Computed values

Formula & Space group & System & Theory & Remark & Result & observed \\
\hline
TaGe2 & P6222 & at 5 GPa & PBEsol & - & V/N 15.4 Å3/atom & TaGe2 (P6222) at ambient pressure: volume = 15.79 Å³/atom (diffraction) \\
TiVP & P$\bar{6}$2m, hexagonal & - & PBEsol+DMFT & - & largest local d moment surviving at long times in the paramagnet 0.519 μ_B; largest instantaneous d-shell magnetic moment 1.925 μ_B; quasiparticle mass enhancement 1/Z 1.396 & - \\
InB$_{5}$P$_{4}$As$_{2}$ & P3m1, trigonal & - & PET-OMat-S (machine-learned potential) & without LO-TO splitting & maximum zone-center phonon frequency (no LO-TO splitting) 773 cm⁻¹ & - \\
MgZn3O4 & R-3m & - & MACE-MPA-0+D3(BJ) (machine-learned potential) & - & formation energy from the elements -1.85 eV/atom & - \\
Pt$_{5}$InP & P4/mmm, tetragonal & - & vdW-DF3-opt1 & - & V/N 15.7 Å3/atom & - \\
YLaNi4Ga2 & P-6m2 & - & HISS+SOC & - & V/N 17.0 Å3/atom & - \\
HfZrSi$_{2}$O$_{8}$ & I$\bar{4}$, tetragonal & - & HSEsol & - & computed bandgap 6.02 eV & - \\
Ga$_{3}$AlPAs$_{3}$ & Amm2, orthorhombic & +0.75% isotropic strain within the (001) plane & PET-OMAD-S+D3(BJ) (machine-learned potential) & - & V/N 21.6 Å3/atom & - \\
MgLaMn2Al & F222 & - & r2SCAN & doubtful: it relaxed to a cell whose proportions differ from the given one's by over 8% & V/N 22.4 Å3/atom & - \\
Cs$_{2}$Li$_{2}$ZrSe$_{4}$ & C222, orthorhombic & - & PBEsol & - & static dielectric constant 9.0 & - \\
Mg2ZnO3 & P-3m1 & - & optB88-vdW & - & V/N 9.8 Å3/atom & - \\
Pt6CuSb & Fm-3m & - & vdW-DF-C09 & - & lowest optical-branch frequency at the BZ center (negative for an imaginary mode) 14.68 cm⁻¹ & - \\